Computed values

[r2SCAN meta-GGA] La₂ScRh₃As₄ (P4̄m2): unscreened plasma frequency = 3.25 eV, RMS Fermi velocity = 4.40 ×10⁵ m/s, ρ·λ = 22.1 ×10⁻¹⁶ Ω m², lowest Drude plasma frequency = 1.70 eV, ħω_p (max) = 3.80 eV, ρλ along the most favorable axis = 16.9 ×10⁻¹⁶ Ω m²
[r2SCAN meta-GGA] Sr₂NiCu₃Si₂ (P3m1): shear modulus μ = 37.1 GPa, Young's modulus E = 95.4 GPa, Poisson's coefficient ν = 0.29, density = 5.20 g/cc, incompressibility K = 70.9 GPa, universal anisotropy = 2.9
[r²SCAN shifted to the HSE06 gap] Rh(Se2O5)(SeO4) (Cc): theoretical energy difference ΔE (absorption onset minus band gap) = 0.01 eV, direct-transition absorption onset at α = 10 × 10⁴ cm⁻¹ = 1.50 eV, direct-transition absorption coefficient α(589 nm) = 4.2 per μm, theoretical maximum power conversion efficiency of a 0.5 μm thick solar cell from direct absorption = 30.6 %
[r2SCAN meta-GGA] beta-PtO2 (Pnnm): linear pressure coefficient of Eg = 16.7 meV/GPa, theoretical derivative of the band gap with respect to ln V = -3.90 eV, theoretical rate of change of the minimum vertical gap with the natural logarithm of volume = -4.79 eV, incompressibility K = 234 GPa [experiment: PtO2 (Pa-3): bulk modulus = 314 GPa]
[r2SCAN meta-GGA] YTh₂B₆C₃ (P6/mmm): average QTAIM atomic volume of Y = 13.2 Å3, average QTAIM atomic volume of Th = 19.6 Å3, average QTAIM atomic volume of B = 8.1 Å3, average QTAIM atomic volume of C = 13.9 Å3
[r²SCAN+U+rVV10] Cs₂MoBr₂Cl₄ (I4/mmm): electron band mass = 3.50 m₀
[r2SCAN meta-GGA] Sr5Al (P4/mmm): shear modulus μ = 12.1 GPa, Young's modulus E = 28.9 GPa, Poisson's coefficient ν = 0.19, density = 2.73 g/cc, incompressibility K = 15.7 GPa, universal anisotropy = 0.41
[r²SCAN+rVV10] NiTeSe (P3m1): D(EF) = 0.41 per eV per atom
[r2SCAN meta-GGA] CaPd(BO₃)₂ (R3̄): mh* (ab plane) = 2.6 m₀, hole effective mass along [001] = 2.1 m₀
[r2SCAN meta-GGA] arsenopyrite FeAsS: incompressibility = 152 GPa [experiment: bulk modulus = 123 GPa (powder, synchrotron X-ray diffraction in a diamond anvil cell to 28.2 GPa)]
[r2SCAN meta-GGA] TiPt₆Zn₅ (C2/m): distance between the nearest platinum and zinc atoms = 2.65 Å, distance between the nearest titanium and platinum atoms = 2.66 Å
[r2SCAN meta-GGA] Ti₄CrSi₃ (I4/mcm): elastic stiffness constant C11 = 301 GPa, elastic stiffness constant C12 = 81.9 GPa, elastic stiffness constant C13 = 53.4 GPa, elastic stiffness constant C33 = 299 GPa, elastic stiffness constant C44 = 72.7 GPa, elastic stiffness constant C66 = 124 GPa
[r2SCAN meta-GGA] TiS3 (P21/m): Eg (r2SCAN, no SOC) = 0.50 eV [experiment: band gap = 1.3 eV]
[r2SCAN meta-GGA] Cu₃Cr₄Te₈ (Imm2): distance between the nearest copper and tellurium atoms = 2.52 Å, Cu–Cu nearest-neighbor distance = 2.56 Å, distance between the nearest copper and chromium atoms = 2.68 Å, distance between the nearest chromium and tellurium atoms = 2.72 Å
[r2SCAN meta-GGA] Zr₄NiSn (P4/mcc): theoretical SOC-corrected band gap = 0.00 eV
[r²SCAN+rVV10] BaBi5 (Immm): formation energy per atom = -0.35 eV per atom
[r²SCAN+U] K₃Ni₂AsO₆ (C2/m): magnetization M = 0.00 μB/atom
[r2SCAN meta-GGA] Na₃PS₃ (P2₁3): formation energy per atom = -1.03 eV per atom
[r²SCAN+U] Li₄CrW₂SbO₁₂ (P1): spacing between the uppermost valence band and the next one of like spin = 0.20 eV
[r2SCAN meta-GGA] KCu₂AsS₃ (P1̄): distance between the nearest copper and sulfur atoms = 2.26 Å, distance between the nearest arsenic and sulfur atoms = 2.28 Å, distance between the nearest potassium and sulfur atoms = 3.13 Å
[r2SCAN meta-GGA] Fe5Co4Ge (C2/m): mean Bader effective charge QB of Fe = 0.22 e, mean Bader effective charge QB of Co = -0.22 e, mean Bader effective charge QB of Ge = -0.24 e
[r²SCAN+rVV10] BaSiAs₂ (C2/c): distance between the nearest silicon and arsenic atoms = 2.35 Å, distance between the nearest barium and arsenic atoms = 3.21 Å
[r²SCAN+U] Sr4Y2Fe6O15 (Fmm2): maximum integrated spin magnetization within an atomic sphere = 3.70 Bohr magnetons, average spin splitting within 1 eV below the valence band maximum = 0.002 eV, mean spin splitting ⟨ΔEs⟩ of the empty bands (lowest 1 eV) = 0.016 eV, energy difference E_non-AM − EAM between the most stable non-altermagnetic and altermagnetic orders = -19 meV per magnetic atom
[r2SCAN meta-GGA] Ac₂Ni₂In (Cmmm): ρλ figure of merit along the worst transport axis = 26.9 ×10⁻¹⁶ Ω m²